{"compound": "Ir₇Ga₈ intermetallic", "space_group": "#47", "method": "r²SCAN", "volume [Å³/atom]": 14.4}
{"compound": "yttrium thorium selenide Y₆ThSe₈", "space_group": "#65", "method": "r²SCAN", "volume [Å³/atom]": 25.5}
{"compound": "copper oxide Cu₂₃O₁₂", "space_group": "#2", "method": "r²SCAN", "volume [Å³/atom]": 12.7}
{"compound": "potassium magnesium selenide K₂MgSe₂", "space_group": "#72", "method": "r2SCAN+rVV10", "volume [Å³/atom]": 30.4}
{"compound": "manganese indium nitride Mn₂InN", "space_group": "#194", "method": "r²SCAN", "volume [Å³/atom]": 14.4}
{"compound": "SiC", "space_group": "#187", "method": "HSE06", "volume [Å³/atom]": 10.5, "measured": "SiC (24-layer polytype, R3m): volume = 10.37 Å³/atom (diffraction)"}
{"compound": "nickel rhodium silicide Ni₂Rh₃Si₃", "space_group": "#55", "method": "r²SCAN", "volume [Å³/atom]": 12.5}
{"compound": "SmAlO₃ perovskite", "method": "r²SCAN", "volume [Å³/atom]": 10.4, "measured": "volume = 10.46 Å³/atom (diffraction)"}
{"compound": "InNbWO6", "space_group": "Ima2", "method": "r2SCAN+U", "volume [Å³/atom]": 15.8}
{"compound": "manganese beryllium phosphide MnBe₂P₂", "space_group": "#164", "method": "r2SCANh", "volume [Å³/atom]": 14.0}
{"compound": "PdAu₇ intermetallic", "space_group": "#139", "method": "r²SCAN", "volume [Å³/atom]": 17.2}
{"compound": "lithium niobate-type MgGeO₃", "method": "r2SCAN+rVV10", "volume [Å³/atom]": 9.4, "measured": "MgGeO3 (C2/c): volume = 10.88 Å³/atom (293 K, diffraction)"}
{"compound": "barium tungsten oxide Ba₉W₇O₂₇", "space_group": "#166", "method": "r²SCAN", "volume [Å³/atom]": 13.9}
{"compound": "SrCaEr₆Ir₁₄Si₁₄", "space_group": "#25", "method": "r²SCAN", "volume [Å³/atom]": 16.9}
{"compound": "NaLiSr₈Si₂S₈", "space_group": "#5", "method": "r2SCANh", "volume [Å³/atom]": 26.6}
{"compound": "actinium hafnium oxide Ac₂Hf₂O₇", "space_group": "#227", "method": "HSE06", "volume [Å³/atom]": 14.9}
{"compound": "sulvanite-type Cu₃VSe₄", "method": "r²SCAN", "volume [Å³/atom]": 21.7}
{"compound": "beta-PdBi", "method": "r²SCAN", "volume [Å³/atom]": 21.4, "measured": "volume = 20.90 Å³/atom (diffraction)"}
{"compound": "Zr₂Fe₃Ni intermetallic", "space_group": "#51", "method": "r²SCAN", "volume [Å³/atom]": 14.7}
{"compound": "Na4PtO2(OH)2", "space_group": "Cmmm", "method": "r2SCAN+rVV10", "volume [Å³/atom]": 12.4}
{"compound": "K2HgB3CN2", "space_group": "C2", "method": "r2SCAN+rVV10", "volume [Å³/atom]": 19.3}
{"compound": "InS", "space_group": "P63/mmc", "method": "r2SCAN+rVV10", "volume [Å³/atom]": 26.4, "measured": "InS (Pnnm): volume = 23.29 Å³/atom (diffraction)"}
{"compound": "Hf₂N₂Te", "space_group": "#139", "method": "GGA-PBEsol", "volume [Å³/atom]": 16.7}
{"compound": "bismuth tungsten oxide Bi₂WO₆", "space_group": "#41", "method": "HSE06", "volume [Å³/atom]": 14.1, "measured": "Bi2WO6 (Pca21): volume = 13.53 Å³/atom (296 K, diffraction)"}
{"compound": "lanthanum cobalt scandium oxide La₂CoScO₆", "space_group": "#14", "method": "r²SCAN", "volume [Å³/atom]": 12.0}
{"compound": "calcium magnesium molybdenum sulfide CaMgMo₆S₈", "space_group": "#1", "method": "r2SCAN+rVV10", "volume [Å³/atom]": 18.5}
{"compound": "ErV17B36", "space_group": "P6/mmm", "method": "r²SCAN", "volume [Å³/atom]": 8.0}
{"compound": "KTh₂ONF₄", "space_group": "#119", "method": "r2SCAN+rVV10", "volume [Å³/atom]": 15.9}
{"compound": "scandium hafnium oxide Sc₂Hf₅O₁₃", "space_group": "#2", "method": "r2SCAN+rVV10", "volume [Å³/atom]": 11.2}
{"compound": "copper cadmium gallium sulfide Cu₂Cd₅GaS₈", "space_group": "#111", "method": "r²SCAN", "volume [Å³/atom]": 22.5}
{"compound": "Ta₅C₃N₃", "space_group": "#63", "method": "r²SCAN", "volume [Å³/atom]": 11.7}
{"compound": "Tl2Si2O7", "space_group": "C2/m", "method": "r2SCAN+rVV10", "volume [Å³/atom]": 12.7}